First-principles data

O1-NiO2 (No. 164), under uniaxial strain of -0.8% in the [1-100] direction / SevenNet-0+D3(BJ) (machine-learned potential) (remark: without LO-TO splitting) / highest-frequency Γ mode without LO–TO splitting 531 1/cm
TiV2Cu (F-43m) / PBEsol (remark: without LO-TO splitting) / highest-frequency Γ mode without LO–TO splitting 257 1/cm
AlNbO4 (I41md), +2.25% shear strain between [001] and [100] / HSE12s (remark: without LO-TO splitting) / highest-frequency Γ mode without LO–TO splitting 904 1/cm
1T-TaSe2 (P-3m1), -2% uniaxial strain along [1-100] / HSE06+D3(BJ) (remark: without LO-TO splitting) / highest-frequency Γ mode without LO–TO splitting 292 1/cm
MgV5 (No. 65) / r2SCAN (remark: without LO-TO splitting) / highest-frequency Γ mode without LO–TO splitting 378 1/cm
ZrS2 (No. 166) / rVV10 (remark: without LO-TO splitting) / highest-frequency Γ mode without LO–TO splitting 311 1/cm [lab value: ZrS2 (1T trigonal (phase I), P-3m1): highest zone-centre phonon 332.7 cm⁻¹ (powder, Raman scattering)]
Zn2Au2Pd (No. 166) / PBEsol (remark: without LO-TO splitting) / highest-frequency Γ mode without LO–TO splitting 186 1/cm
Sn2Ge2STe3 (No. 160), -1.5% biaxial strain parallel to (0001) / PBEsol (remark: without LO-TO splitting) / highest-frequency Γ mode without LO–TO splitting 207 1/cm
beta-W, -1.2% biaxial strain parallel to (110) / HSE06 (remark: without LO-TO splitting) / highest-frequency Γ mode without LO–TO splitting 262 1/cm
GaLuY2O (No. 123), under 15 GPa / PBEsol (remark: without LO-TO splitting) / highest-frequency Γ mode without LO–TO splitting 569 1/cm
TiAgCu4 (F-43m), +3% shear strain between [001] and [110] / PET-OMat-S (machine-learned potential) (remark: without LO-TO splitting) / highest-frequency Γ mode without LO–TO splitting 352 1/cm
GaIrMg (No. 107) / HISS (remark: doubtful: differences from other cells or methods may come from unequal k-meshes, smearings or other settings; without LO-TO splitting) / highest-frequency Γ mode without LO–TO splitting 341 1/cm
chalcopyrite CuAlS2 (I-42d) / PBEsol (remark: without LO-TO splitting) / highest-frequency Γ mode without LO–TO splitting 436 1/cm [lab value: highest zone-centre phonon 446 cm⁻¹ (single crystal, 300 K, Raman scattering)]
Ga2O3 (No. 194) / PBEsol (remark: without LO-TO splitting) / highest-frequency Γ mode without LO–TO splitting 689 1/cm [lab value: Ga2O3 (beta (monoclinic), C2/m): highest zone-centre phonon 766.2 cm⁻¹ (single crystal, Raman spectroscopy)]
K5H4F (No. 71) / PET-MAD-S 1.6+D3(BJ) (machine-learned potential) (remark: without LO-TO splitting) / highest-frequency Γ mode without LO–TO splitting 786 1/cm
KLiHgTe2 (I-4m2) / PBEsol (remark: without LO-TO splitting) / highest-frequency Γ mode without LO–TO splitting 275 1/cm
AlMoTaTi (No. 216) / PBEsol (remark: without LO-TO splitting) / highest-frequency Γ mode without LO–TO splitting 329 1/cm
Fe2Mn4GeSi (No. 115), under 8 GPa / PET-OMat-S (machine-learned potential) (remark: without LO-TO splitting) / highest-frequency Γ mode without LO–TO splitting 377 1/cm
Bi2O2S (Pnnm), +0.5% uniaxial strain along [001] / PET-MAD-S 1.6 (machine-learned potential) (remark: without LO-TO splitting) / highest-frequency Γ mode without LO–TO splitting 535 1/cm
LuSi2NbO8 (No. 119) / r2SCAN (remark: without LO-TO splitting) / highest-frequency Γ mode without LO–TO splitting 1069 1/cm
Mo4S7Se (Cm) / PET-MAD-S 1.6+D3(BJ) (machine-learned potential) (remark: without LO-TO splitting) / highest-frequency Γ mode without LO–TO splitting 439 1/cm
In3AgAs2S2 (No. 115), under 1.5 GPa / MACE-MPA-0 (machine-learned potential) (remark: without LO-TO splitting) / highest-frequency Γ mode without LO–TO splitting 274 1/cm
GaGeP (No. 156), [0001], [11-20] shear strain component = +4.5% / PBEsol (remark: without LO-TO splitting) / highest-frequency Γ mode without LO–TO splitting 369 1/cm
alpha-SnS (No. 62), under uniaxial strain of +2% in the [001] direction / r2SCAN (remark: without LO-TO splitting) / highest-frequency Γ mode without LO–TO splitting 297 1/cm
Cu3Au-type Pt3Hf / r2SCAN (remark: without LO-TO splitting) / highest-frequency Γ mode without LO–TO splitting 165 1/cm
LiRuF6 (P312), -1.2% biaxial strain in the (0001) plane / r2SCAN (remark: without LO-TO splitting) / highest-frequency Γ mode without LO–TO splitting 658 1/cm
WLuSr2O6 (No. 12), [100], [010] shear strain component = +6.75% / r2SCAN (remark: without LO-TO splitting) / highest-frequency Γ mode without LO–TO splitting 810 1/cm
VNa3H6 (No. 148) / r2SCAN (remark: doubtful: the run may have ended in a false, metastable or unconverged electronic or spin state; without LO-TO splitting) / highest-frequency Γ mode without LO–TO splitting 1671 1/cm
Ca3BPO3 (P63/mmc) / MACE-MPA-0+D3(BJ) (machine-learned potential) (remark: without LO-TO splitting) / highest-frequency Γ mode without LO–TO splitting 1282 1/cm
AlIn4CuTe8 (No. 111) / PET-OMat-S (machine-learned potential) (remark: without LO-TO splitting) / highest-frequency Γ mode without LO–TO splitting 302 1/cm
BCl3 (No. 176), under 1 GPa / PET-OMat-S+D3(BJ) (machine-learned potential) (remark: without LO-TO splitting) / highest-frequency Γ mode without LO–TO splitting 922 1/cm
Ni2CuSn (I4/mmm), -1% biaxial strain in the (001) plane / HSE06 (remark: doubtful: it relaxed to a cell whose proportions differ from the given one's by over 8%; without LO-TO splitting) / highest-frequency Γ mode without LO–TO splitting 239 1/cm